Calculated properties

At the HSE06+D3 level, a freestanding sheet of AgInP2Se6 in P-31c (layer count 1) shows a calculated smallest direct gap of 2.180 eV.
At the HISS level, the Sc4Ag2ZnGa (11-20) surface in R-3m (film 7.1 angstroms in thickness) shows a density of states within about 0.2 eV of the Fermi level of 0.623 states/eV per atom.
At the LDA level, SnO2 in P6_3/mmc (remark: doubtful: it includes the strain energy of another functional's geometry) shows an energy of formation of -1.39 eV per atom. In the lab, SnO2 (P42/mnm) shows a formation enthalpy of -577.6 kJ/mol (298 K).
According to PBEsol, the Ru4RhNi (11-20) surface in P3m1 (film 4.0 angstroms in thickness) has a surface energy of 3.32 J/m².
At the MACE-MPA-0 (machine-learned potential) level, the MgSeO3 (100) surface in Pnma (film 5.9 angstroms in thickness) shows a surface energy of 0.54 J/m².
According to LDA+SOC, MgTaRu2 in Fm-3m has a density of states within about 0.4 eV of the Fermi level of 0.703 states/eV per atom.
At the SCAN+rVV10 level, Zr substituting for Al in Co2AlSi2 in P-3m1 (1 in 9) (remark: doubtful: it includes the strain energy of another functional's geometry) shows a substitution energy of 1.20 eV.
According to HISS+SOC, a slab model of the (100) surface of SrPd2Si2 (≈8-Å-thick layer) has a calculated band gap of 0.00 eV.
According to PBEsol+D3, LaGa2Al2 in I4/mmm has a density of states within about 0.4 eV of the Fermi level of 0.412 states/eV per atom.
At the r2SCAN level, Ga incorporated on the Zn sublattice (next to 8 Y and 6 Zn) in Y6RhZn5 in C2/m (1/15 substitution) shows a substitution energy of -0.63 eV.
At the TASK level, the KNaGe2As2 (11-20) surface in P3m1 (film 3.8 angstroms in thickness) shows an electron affinity of 1.71 eV.
According to r2SCAN, a slab model of the (001) surface of YScSb2 (t_film ≈ 8 Å, surface ∥ parent {110}_cubic, outermost Sb → As) has a calculated band gap of 0.38 eV.
According to PBEsol, a neutral Sn vacancy in SnGe5Se5Te in P3m1 (relative to the pure elements, supercell of 48 atoms) has a defect formation energy of 0.71 eV.
According to r2SCAN+SOC, the Pt3Sn (10-10) surface in P6_3/mmc (film 9.8 angstroms in thickness) (remark: doubtful: it includes the strain energy of another functional's geometry) has a surface energy of 1.20 J/m².
According to rVV10, γ-WO3 (remark: doubtful: it includes the strain energy of another functional's geometry) has an energy of formation of -2.31 eV per atom. In experiments on it, the formation enthalpy is -842.7 kJ/mol (monoclinic, 298 K).
According to mBEEF, Cu2SiS2Se in Imm2 (remark: doubtful) has a hole mass (harmonic mean over directions) of 1.235 m_e.
At the SevenNet-0 (machine-learned potential) level, In incorporated on the Hg sublattice in Mg3HgTe4 in P-43m (1/4 substitution) shows a substitution energy of -0.31 eV.
According to PBEsol, S substituting for Br in a sheet of CdMn2Br6 (1 in 24) has a net spin moment of the cell of 39 μB and a largest spin moment on one atom of 4.477 μB.
According to SG4, a neutral O interstitial in HfCo6As4 in P-6m2 (33-atom cell) has a density of states within about 0.4 eV of the Fermi level of 0.719 states/eV per atom.
At the r2SCAN level, PbGe3Sn8S8Te2Se2 in Cm shows a hole mass (harmonic mean over directions) of 0.277 m_e.
At the r2SCAN level, the SnSi3C (11-20) surface in R3m (film 7.4 angstroms in thickness) shows a mean distance to the nearest neighbour of 2.103 Å, a distance between the film's outermost nuclei of 7.650 Å and a shortest distance between two atoms of 1.758 Å.
At the SevenNet-l3i5 (machine-learned potential) level, LaZnSi in P63/mmc shows a bulk modulus of 71 GPa.
At the PBEsol level, a neutral Ba vacancy in Ba2SrPt7B2 in C2/m (calculated in a cell of 36 atoms) shows a density of states within about 0.4 eV of the Fermi level of 0.291 states/eV per atom.
At the HSE06 level, CaNiGa2 in Cmcm shows a density of states within about 0.2 eV of the Fermi level of 0.361 states/eV per atom.
At the PBEsol0 level, a neutral K vacancy in KPdH in Cmcm (36-atom cell) (remark: doubtful: the run may have ended in a false, metastable or unconverged electronic or spin state) shows a calculated widest gap near the Fermi level of 1.338 eV, a net spin moment of the cell of 0.999 μB and a largest spin moment on one atom of 0.146 μB.
According to r2SCAN+rVV10, Ti incorporated on the Hf sublattice in HfMn in Fd-3m (1/12 substitution) (remark: doubtful: the run may have ended in a false, metastable or unconverged electronic or spin state) has a density of states within about 0.4 eV of the Fermi level of 0.956 states/eV per atom, a spin polarisation near the Fermi level of -40.67 %, a net spin moment of the cell of 26.21 μB and a largest spin moment on one atom of 3.308 μB.
According to HSE06, the Ti5Ru4Ga (110) surface in P4/mmm (film 6.5 angstroms in thickness) has a work function of 4.68 eV.
At the HSE06 level, the Cd3S2Te (11-20) surface in P3m1 (film 8.5 angstroms in thickness) shows a calculated smallest direct gap of 2.211 eV.
According to HISS, Sr substituting for Ba (site 2 of 2) in Ba3ScZr2O9 in P-3m1 (1 in 6) has a density of states within about 0.4 eV of the Fermi level of 0.450 states/eV per atom.
According to PBEsol, Pb incorporated on the Sn sublattice in perovskite CaSnO3 (1/8 substitution) has a calculated widest gap near the Fermi level of 2.199 eV and a calculated gap between filled and empty levels of 2.199 eV. In experiments on undoped CaSnO3 (Pnma), the band gap is 4.4 eV (powder, diffuse reflectance).
According to r2SCAN, NbW3Co4Ge4 in Pm has a volume of 13.3 Å³ per atom.
At the HISS level, the RbY2TlS4 (11-20) surface in P-6m2 (film 10.0 angstroms in thickness) shows a calculated smallest direct gap of 3.326 eV.